Simulation summary

Formula, Symmetry, System, measured, Theory, Remark, Result
Ti6AlSiC4, P-6m2, -, "Ti3Si0.5Al0.5C2 (alloy, P63/mmc): density 4.35 g/cm³ (polycrystal, 298 K)", PBE, -, lattice parameter along the a axis 3.076 Å; c 18.17 Å; density 4.352 g/cm^3; ⟨d_NN⟩ 2.220 Å
NbMoTe4, -, 2D form, -, PBE, -, D(E) averaged from about 0.2 eV below to about 0.2 eV above E_F 0.355 states/eV per atom
GaAl3O6, R32, -, -, PBEsol+D3, doubtful: it includes the strain energy of another functional's geometry, E − E(R3 ordering) 8.474 meV atom⁻¹
MgZnO2, Fd-3m, -, -, optB88-vdW, doubtful: it includes the strain energy of another functional's geometry, enthalpy of formation -2.4 eV/atom
BiTe, P-3m1, +2.4% equibiaxial strain in (0001), unstrained BiTe (P-3m1): volume 33.94 Å³/atom (diffraction), GFN1-xTB (tight binding), -, volume per atom 31 A^3/atom
FeSbO4, Cmmm, under uniaxial strain of +2.4% in the [010] direction, -, PBEsol, -, calculated band gap E_g 0.3 eV
GaSb, -, -, band gap 0.73 eV (298 K), PBEsol0, -, calculated minimum direct band gap 0.835 eV
ScBi2FeO6, R3, under uniaxial strain of -1.5% in the [0001] direction, -, PBEsol, not the ground state, lattice parameter along the a axis 5.656 Å; c 13.86 Å; density 7.978 g/cm^3; ⟨d_NN⟩ 2.057 Å; shortest bond length from Fe to its first coordination sphere 1.953 Å; longest Fe bond length in the first coordination shell 2.132 Å
AgInP2C2, P-3m1, at 3 GPa, -, PBE, -, volume per atom 14 A^3/atom
Sc5Ru3, P63/mcm, -, -, PBE, -, enthalpy of formation -0.4 eV/atom
ZrMoSn2S4Se4, P3m1, -, -, rev-vdW-DF2, -, D(E) averaged from about 0.4 eV below to about 0.4 eV above E_F 0.401 states/eV per atom
IrCo2Al, P4/mmm, -, -, PBEsol, -, transverse sound velocity v_t of the polycrystalline aggregate 3.212 km/s; Debye temperature (elastic) 468.2 K